First-principles data

crystal & space group & case & method & remark & result & measured \\
\hline
alpha-CsCl & Pm-3m & - & revPBE & - & bulk modulus 10 GPa & bulk modulus 17.4 GPa (shock wave) \\
L12 AuCu3 & - & - & optB86b-vdW & - & heat of formation -0.04 eV per atom & formation enthalpy -26.8 kJ/mol (L12) \\
celestine (SrSO4) & Pnma & - & r2SCAN+D3 & - & average volume per atom 12.6 Å³ per atom & volume 12.83 Å³/atom (diffraction) \\
2H-MoSe2 & P63/mmc, hexagonal & - & PBE+U & - & calculated bandgap 1.19 eV & band gap 1.1 eV (indirect) \\
Cr2GaC & P63/mmc & - & vdW-DF3-opt2 & - & second-order elastic constant C33 331 GPa; second-order elastic constant C44 133 GPa; second-order elastic constant C66 120 GPa & - \\
WK2O4 & C2/m, monoclinic & - & B3LYP & - & heat of formation -2.41 eV per atom & formation enthalpy -1581 kJ/mol \\
Ba2B6O13H4 & P21, monoclinic & based on the r2SCAN crystal structure & TASK & - & calculated minimum vertical gap between the valence and conduction bands 8.08 eV & - \\
rock-salt VO & Fm-3m & - & PBE+U & in its own antiferromagnetic order & net magnetic moment μ 0.00 μB per atom & - \\
MoBi2O6 & P21/c, monoclinic & - & r2SCAN+D4 & - & heat of formation -1.78 eV per atom & - \\
fluorite-type SrCl2 & Fm-3m, cubic & - & r2SCAN meta-GGA & - & heat of formation -2.85 eV per atom & formation enthalpy -828.9 kJ/mol (cubic, 298 K) \\
Ga2Na2GeS6 & Fdd2, orthorhombic & - & DFT-LDA & - & average volume per atom 22.2 Å³ per atom & volume 23.31 Å³/atom (293 K, diffraction) \\
GaMo4S8 & F-43m & - & DFT (PBEsol) & - & heat of formation -0.87 eV per atom & - \\